DFT results

crystal; space group; case; method; remark; result; observed
AlGa3N3Sb; Cm; +2.4% (001) biaxial strain, out-of-plane dimension fixed; BEEF-vdW; -; calculated band gap 0.00 eV; -
CdBeSe2; Cm; -2.25% (010) biaxial strain, out-of-plane dimension fixed; mBEEF; -; "energy relative to the unstrained cell 12.14 meV/atom; mean in-plane stress, positive in tension -3.783 GPa"; -
Sn2CdAs2; R-3m; +1.5% shear, axes [11-20] and [1-100]; DFT (PBEsol); without LO-TO splitting; highest zone-center phonon 177 cm⁻¹; -
InAl5Mg2; C222; -; HSE06 hybrid DFT; -; formation energy 0.03 eV per atom; -
SnCuHf; F-43m; lattice parameters set to HfIrSn values; r2SCAN meta-GGA; -; "electron-phonon coupling constant λ 0.498; electrons' mean free path at 300 K 4.170 nm"; -
RhMnTiGe; F-43m; (001) biaxial strain, ε = -1.6%; DFT (PBEsol); without LO-TO splitting; highest zone-center phonon 277 cm⁻¹; -
Zn2HgMg2Te5; R3m; +4.5% shear, axes [0001] and [11-20]; DFT (PBEsol); -; lowest optical phonon at the zone centre (negative if imaginary) 15.22 cm⁻¹; -
Hf2N2Se; P-3m1; -; HSE06 hybrid DFT; -; calculated band gap 1.42 eV; -
Mg2Si2P3As; C2; -; DFT-LDA; -; calculated band gap 1.08 eV; -
AgCuCa10; I4/mmm; +2.4% (110) biaxial strain, out-of-plane dimension fixed; DFT (PBEsol); without LO-TO splitting; highest zone-center phonon 177 cm⁻¹; -
Mn3CrHf2; R-3m; +1.5% axial strain in the [1-100] direction; r2SCAN meta-GGA; doubtful; "density of states within about 0.2 eV of the Fermi level 0.642 states/eV per atom; spin polarisation near the Fermi level 1.06 %; largest spin moment on one atom 2.828 μB; energy relative to the unstrained cell 2.460 meV/atom; uniaxial stress, positive in tension 3.155 GPa"; -
β-InSe; P63/mmc; -1% uniaxial strain along [1-100]; DD-r²SCANH; -; calculated smallest direct gap 1.714 eV; unstrained InSe (P63/mmc): band gap = 1.34 eV (single crystal, 17 K, optical absorption edge)
vanadium monoboride (VB); I41/amd; -; SCAN+rVV10; -; formation energy -0.88 eV per atom; VB (Cmcm): formation enthalpy = -0.718 eV/atom (298 K)
CsGaPH; P3m1; -; r2SCAN meta-GGA; -; volume 23.1 Å³ per atom; -
PbCaSO6; P312; -; AFQMC; -; cohesive energy 4.188 eV/atom; -
strontium titanium trioxide (SrTiO3); R-3; +3% (10-10) biaxial strain, out-of-plane dimension fixed; r2SCAN meta-GGA; without LO-TO splitting; highest zone-center phonon 672 cm⁻¹; unstrained SrTiO3 (cubic perovskite, Pm-3m): highest zone-centre phonon = 546.1 cm⁻¹ (single crystal, 300 K, FTIR reflectivity)
TiMoRu6; P4/mmm; -; HSE06 hybrid DFT; doubtful: it includes the strain energy of another functional's geometry; formation energy -0.12 eV per atom; -
rhombohedral BaTiO3; R3m; +0.5% uniaxial strain along [11-20]; DD-PBE0; -; calculated band gap 3.72 eV; unstrained BaTiO3 (P4mm): band gap = 3.1 eV (bulk)
CdFr2H4; I4/mmm; +3.6% shear, axes [001] and [110]; r2SCAN meta-GGA; without LO-TO splitting; highest zone-center phonon 1095 cm⁻¹; -
Al2Na6AsP3; Cm; -; PET-OMAD-S+D3(BJ) (machine-learned potential); -; "transverse speed of sound in a polycrystal 2.581 km/s; elastic Debye temperature 310.4 K"; -
GaInTe; P3m1; +2% axial strain in the [0001] direction; r2SCAN meta-GGA; -; volume 27.5 Å³ per atom; -
AgCdZrHf; P4mm; -; DFT (PBEsol); -; bulk modulus 105 GPa; -
SnRaLiNaSe4; I-4; +1.2% axial strain in the [001] direction; HSE06 hybrid DFT; -; calculated band gap 2.91 eV; -
polonium(IV) oxide (PoO2); Fm-3m; +3% (001) biaxial strain, out-of-plane dimension fixed; HISS+SOC; without LO-TO splitting; highest zone-center phonon 469 cm⁻¹; -